Computed values

Compound & Space group & System & Theory & Remark & Result & measured \\
\hline
cubic LaKCs$_{2}$I$_{6}$ & #225 & - & rev-vdW-DF2 & - & atomic volume 52.4 Å³ per atom & - \\
tetragonal Ba$_{2}$N & #129 & in the Ba$_{2}$O lattice & vdW-DF2 & - & theoretical electronic band gap 0.00 eV & unstrained Ba2N (R-3m): band gap = 0 eV (metallic, no gap) \\
tetragonal Al$_{2}$Co$_{3}$Ti & #123 & - & DFT (r2SCAN) & doubtful & incompressibility 178 GPa & - \\
Ta3Mo3Al2C4 & P3m1 & - & PET-MAD-S 1.6 (machine-learned potential) & without LO-TO splitting & highest-frequency Γ mode without LO–TO splitting 587 1/cm & - \\
rhombohedral In$_{4}$Pt$_{3}$ & #166 & - & DFT-PBEsol & without LO-TO splitting & highest-frequency Γ mode without LO–TO splitting 168 1/cm & - \\
Na2TeO4 & I-42m & - & DFT (LDA) & - & softest optical mode frequency at q = 0 (negative if unstable) 118.6 1/cm; mean electronic dielectric constant ε$_{∞}$ 2.460; static refractive index n(0) averaged over directions 1.569; optical anisotropy Δn (n$_{e}$ − n$_{o}$) 0.013 & - \\
tetragonal B$_{7}$NP$_{6}$ & #119 & -1.2% uniaxial deformation along [001] & DFT-PBEsol & - & softest optical mode frequency at q = 0 (negative if unstable) 99.62 1/cm & - \\
rhombohedral Pb$_{3}$Mg$_{2}$S$_{3}$Se$_{2}$ & #166 & biaxially strained by +2% in the (10$\bar{1}$0) plane, cell otherwise fixed & hybrid DFT (HSE06) & without LO-TO splitting & highest-frequency Γ mode without LO–TO splitting 295 1/cm & - \\
CaPbWO6 & P312 & on the lattice of SrPbWO6 & DFT-PBEsol & - & theoretical electronic band gap 1.50 eV & - \\
La2AlGa & C2 & - & DFT-PBEsol & - & D(E) averaged from about 0.4 eV below to about 0.4 eV above E$_{F}$ 1.140 states/eV per atom & - \\
tetragonal AgNi$_{3}$Co$_{2}$ & #123 & -0.75% (001) biaxial strain & rVV10 & - & D(E) averaged from about 0.2 eV below to about 0.2 eV above E$_{F}$ 1.046 states/eV per atom; spin polarization P close to the Fermi level -71.04 %; highest spin magnetic moment among all atomic sites 1.692 Bohr magnetons & - \\
CuHg2BS4 & I-4 & +0.75% uniaxial strain along [100] & PET-OMat-S (machine-learned potential) & - & strain energy E$_{s}$ 0.186 meV per atom; axial stress under uniaxial loading (tensile positive) 0.376 GPa & - \\
monoclinic InAuTe$_{4}$ & #12 & - & MS-B86bl & - & atomic volume 28.4 Å³ per atom & - \\
α-Li$_{2}$O & - & - & PBEsol+D3(BJ) & - & atomic volume 7.7 Å³ per atom & volume = 8.18 Å³/atom (diffraction) \\
orthorhombic Bi$_{2}$OSe$_{2}$ & #36 & - & DFT-PBEsol & - & theoretical electronic band gap 0.99 eV & - \\
monoclinic ordered InTa$_{0.5}$Nb$_{0.5}$O$_{4}$ & #3 & +0.75% (010) biaxial strain & PET-OMAD-S (machine-learned potential) & - & strain energy E$_{s}$ 1.130 meV per atom; avg. in-plane stress (+ = tension) 2.000 GPa & - \\
tetragonal Ag$_{4}$NaBr$_{5}$ & #139 & +1.6% (001) biaxial strain & WC & - & theoretical direct gap E$_{g}$,dir 2.012 eV & - \\
triclinic CuNiRuTa & #2 & - & SevenNet-0 (machine-learned potential) & doubtful: it relaxed to a cell whose proportions differ from the given one's by over 8% & highest Γ-point phonon frequency of the simulation cell 209.1 1/cm & - \\
tetragonal AlFeMn$_{2}$ & #123 & - & hybrid DFT (HSE06) & doubtful: it relaxed to a cell whose proportions differ from the given one's by over 8% & incompressibility 90 GPa & - \\
orthorhombic NaS$_{3}$ & #44 & - & hybrid DFT (HSE06) & - & theoretical electronic band gap 0.00 eV & - \\
D022 Pt$_{3}$V & #139 & +1.5% uniaxial deformation along [110] & optB88-vdW & - & theoretical electronic band gap 0.00 eV & - \\
Sc2HfAg & P4/mmm & - & OFR2 & - & atomic volume 21.0 Å³ per atom & - \\
orthorhombic ordered HgS$_{0.4}$Se$_{0.4}$Te$_{0.2}$ & #44 & - & PET-MAD-S 1.6 (machine-learned potential) & - & E$_{form}$ -0.22 eV/atom & - \\
rhombohedral ReFe$_{3}$TiSc & #160 & - & PBEsol+DMFT & not the ground state & theoretical electronic band gap 0.00 eV & - \\